Computed values

β1-NiZn (space group P4/mmm) was studied in DFT (r2SCAN), where its ρab (phonon-limited, 300 K) equals 5.061 uOhm cm, its c-axis ρe-ph at 300 K equals 2.655 uOhm cm, its λep equals 0.128 and its mean free path le of conduction electrons at 300 K equals 27.48 nm.
GaAl₂N₃ (space group P3m1) was studied in PBEsol on HSE06 bands + spin-orbit coupling, where its directionally averaged electron mobility at 300 K equals 473.8 cm² V⁻¹ s⁻¹, its electron mobility perpendicular to the c axis at 300 K equals 470.9 cm² V⁻¹ s⁻¹, its c-axis electron mobility at 300 K equals 479.5 cm² V⁻¹ s⁻¹, its μh (300 K, directional average) equals 31.29 cm² V⁻¹ s⁻¹, its hole mobility within the (001) plane at 300 K equals 45.75 cm² V⁻¹ s⁻¹ and its hole mobility parallel to c at T = 300 K equals 2.360 cm² V⁻¹ s⁻¹.
Within PET-OMat-S+D3(BJ) (machine-learned potential), zinc-blende cadmium sulfide (+3.6% strain applied along the [111] axis) is found to have a strain-induced change in total energy of 6.909 meV atom⁻¹ and an axial stress under uniaxial loading (tensile positive) of 2.471 GPa.
TiRuAgAl (space group I4̄m2) was studied in DFT (PBEsol), where its volume per atom equals 14.8 Å³ per atom.
CsCl-type ruthenium aluminide was studied in CHGNet 0.3.0 (machine-learned potential), where its volume per atom equals 13.5 Å³ per atom. In experiments on it, the volume is 13.39 Å³/atom (diffraction).
Within PET-OMAD-S (machine-learned potential), zinc-blende copper(I) bromide is found to have a shear modulus (VRH average) of 10.18 GPa, a Young's modulus (Voigt–Reuss–Hill average) of 28.74 GPa, a stiffness matrix element C11 of 61.11 GPa, a stiffness matrix element C12 of 50.91 GPa, a stiffness matrix element C44 of 16.11 GPa and a Poisson's ratio (Voigt–Reuss–Hill average) of 0.412. Experiment gives it a C11 of 43.5 GPa, a C12 of 34.9 GPa and a C44 of 14.7 GPa.
Within PET-OMAD-S (machine-learned potential), lithium nitrate (LiNO₃) (space group R3̄c) is found to have an incompressibility of 43 GPa. Experimentally, it has a bulk modulus of 40 GPa.
Within MACE-MPA-0 (machine-learned potential), TiWMoNi (space group F4̄3m) is found to have an incompressibility of 215 GPa.
Within GW (G₀W₀@PBE), rock-salt BaO (space group Fm-3m) is found to have a calculated band-gap energy of 3.06 eV. When BaO (Fm-3m) is measured, the band gap is 3.98 eV (NaCl structure, 2 K, direct, at X).
Within HSE06@PBE, zinc-blende boron phosphide (space group F4̄3m) ((110) plane strained biaxially by +1.5%) is found to have a calculated Eg^dir of 3.991 eV. In the lab, BP (F-43m) shows a smallest direct gap of 4.25 eV (film, photo- and electroreflectance).
Within PET-OMAD-S (machine-learned potential), TaAg₃ (space group Pm3̄m) is found to have a volume per atom of 17.0 Å³ per atom.
TiMoN (space group I4₁md) was studied in DFT (r2SCAN), where its stiffness matrix element C33 equals 272.9 GPa, its stiffness matrix element C44 equals 102.2 GPa, its unscreened plasma energy averaged over polarisation directions equals 3.247 eV, its in-plane Drude plasma frequency equals 3.532 eV, its free-carrier plasma energy in the c direction equals 2.584 eV and its ρ0λ averaged over transport directions equals 13.41 10⁻¹⁶ Ω m².